Simulation summary

According to HSE12s, BeZnTe₂ (beryllium zinc telluride) (space group P4̄m2, no. 115) (-1.6% [110] uniaxial strain) has a computed Eg (direct) of 2.757 eV.
According to evGW0@r2SCAN, CsRbGeBr₄ (space group I4mm, no. 107) (biaxial ε∥ = +1%, (110) plane) has a computed Eg (direct) of 2.463 eV.
At the DFT-HSE06 level, Be₂SnSiP₄ (space group I4̄, no. 82) (+3% biaxial strain in (001), no Poisson relaxation) shows a computed Eg (direct) of 1.996 eV.
In experiments on HfSe2 (1T, P-3m1), the smallest direct gap is 2.02 eV (reflectivity). According to DFT-HSE06, HfSe₂ (hafnium diselenide) (space group P6₃mc, no. 186) has a computed Eg (direct) of 2.223 eV.
When unstrained SbO2 (Pna21) is measured, the band gap is 3.26 eV (powder, UV-vis absorption at room temperature). According to DFT (LDA), SbO₂ (antimony tetroxide) (space group C2/c, no. 15) (lattice parameters set to BiO₂ values) has a computed Eg (direct) of 1.418 eV.
According to PBE0+SOC, As₄SeS (space group P1̄, no. 2) has a computed Eg (direct) of 1.190 eV.
According to DFT-r2SCAN, Ga₂SSe₂ (space group Imm2, no. 44) has a computed Eg (direct) of 1.870 eV.
At the DFT-HSE06 level, MgHg₂ZnTe₄ (magnesium mercury zinc telluride) (space group P3m1, no. 156) shows a computed Eg (direct) of 0.860 eV and a hole effective mass (harmonic mean over directions) of 0.180 mₑ.
At the DFT-PBEsol level, InAl3P3As (space group Pm) (on the lattice of GaAl3P3As) shows a computed Eg (direct) of 1.525 eV.
At the DFT-HSE06 level, CsSrH2F (space group P4/mmm) (at 0.5 GPa) shows a computed Eg (direct) of 3.763 eV.
At the DFT-HSE06 level, Mg2SeTe (space group I-42d) (-1.5% biaxial strain in the (100) plane) shows a computed Eg (direct) of 3.235 eV.
At the DFT (LDA) level, VNO2F6 (space group Cmmm) (at 3 GPa) shows a computed Eg (direct) of 3.198 eV.
According to PBE0, Cu₂MgSiO₄ (space group C2/m, no. 12) has a computed Eg (direct) of 3.848 eV, a polycrystalline shear modulus in the Voigt-Reuss-Hill approximation of 73.53 GPa, a VRH-averaged elastic modulus E of 191.2 GPa, a νH of 0.300, a polycrystalline P-wave velocity of 7.203 km/s and a transverse elastic wave velocity in the polycrystal of 3.849 km/s.
At the DFT-HSE06 level, InAl₂P₂Sb (space group Imm2, no. 44) shows a computed Eg (direct) of 0.907 eV.
According to DSH, BaCa₃Se₄ (barium calcium selenide) (space group Cmmm, no. 65) has a computed Eg (direct) of 3.508 eV.
In the lab, AlIn3P4 (alloy, P63mc) shows a band gap of 2.05 eV (nanostructure, 300 K, cathodoluminescence). At the PBE0 level, AlIn3P4 (space group P-43m) (-2% uniaxial strain along [111]) shows a computed Eg (direct) of 2.659 eV.
Experiment gives BaSi2 (Pnma) a smallest direct gap of 1.39 eV (film, 500 nm, 295 K, direct absorption edge from photocurrent spectrum). At the GW (G₀W₀@r2SCAN) level, SrSi2-type barium disilicide (+1% [001] uniaxial strain) (remark: doubtful) shows a computed Eg (direct) of 0.333 eV.
According to DFT-r2SCAN, Ge3N4 (space group I-43d) has a computed Eg (direct) of 2.383 eV.
Experiment gives GaP (P63mc) a band gap of 2.19 eV (nanostructure, film, 10 K, photoluminescence excitation). According to DFT-HSE06, 2H-gallium phosphide (biaxial ε∥ = -2.25%, (112̄0) plane) has a computed Eg (direct) of 1.968 eV.
According to DFT-HSE06, KRbPdO₂ (potassium rubidium palladium oxide) (space group C2/m, no. 12) has a computed Eg (direct) of 3.448 eV.
According to DFT-PBEsol, Y₄Se₃S₃ (space group Pmc2₁, no. 26) (lattice parameters set to La₄Se₃S₃ values) (remark: doubtful: a control may not isolate what it is meant to, or may not be quite as described) has a computed Eg (direct) of 0.907 eV.
According to r2SCAN+D3(BJ), Na₂PtI₆ (sodium platinum iodide) (space group R3̄, no. 148) (+1.5% [112̄0] uniaxial strain) has a computed Eg (direct) of 1.499 eV.
According to WC, Ba₂AlTaO₆ (barium aluminum tantalate) (space group Fm3̄m, no. 225) (+1.5% [001] uniaxial strain) has a computed Eg (direct) of 3.524 eV.
At the DFT (LDA) level, InSbO3 (space group R3m) (at 3 GPa) shows a computed Eg (direct) of 3.526 eV.
According to HSE06+D3(BJ), NbOCl2Br (space group C2/m) has a computed Eg (direct) of 3.210 eV.
At the DFT-HSE06 level, B₂AsSb (space group R3m, no. 160) ([11̄00] axis strained by +3%, remaining dimensions unchanged) shows a computed Eg (direct) of 1.686 eV.
According to PBE0, ScInGaN3 (space group P3m1) (-0.75% uniaxial strain along [0001]) has a computed Eg (direct) of 3.640 eV.
At the DD-r2SCANH level, Li₃N (lithium nitride) (space group Pm3̄m, no. 221) ([001] axis strained by +2%, remaining dimensions unchanged) shows a computed Eg (direct) of 3.075 eV.
At the DFT-r2SCAN level, Al₈P₇As (space group R3m, no. 160) shows a computed Eg (direct) of 2.624 eV.
At the DFT-HSE06 level, Ge₅SSe₃Te (space group R3m, no. 160) (under 6 GPa pressure) shows a computed Eg (direct) of 0.366 eV.
In experiments on unstrained Mg2SiO4 (forsterite, Pnma), the optical gap is 7.5 eV (single crystal, onset of absorption, possibly excitonic, band gap may be higher, optical transmission). At the DFT-HSE06 level, Mg₂SiO₄ (magnesium orthosilicate) (space group Fd3̄m, no. 227) (-3.6% biaxial strain in (001), no Poisson relaxation) shows a computed Eg (direct) of 7.760 eV.
According to DFT-PBEsol, CaGeSeO₆ (space group P312, no. 149) has a computed Eg (direct) of 3.092 eV.